DFT results

Compound; Space group; System; Theory; Result; lab value
SbTeSe; C2/m, No. 12; -; HSE06; calculated minimum direct energy gap 0.73 eV; -
Ga2CoCr; Fm-3m, No. 225; -; r²SCAN; B0 124 GPa; -
fcc La; Fm-3m; no spin; r²SCAN+rVV10; average volume per atom 36 Å3/atom; La (Fm-3m): volume = 37.13 Å³/atom (diffraction)
HfGeO4; I41/a; -; derived from a search for surface states (r²SCAN); bulk bandgap retention at the surface with a semilocal functional 91 %; -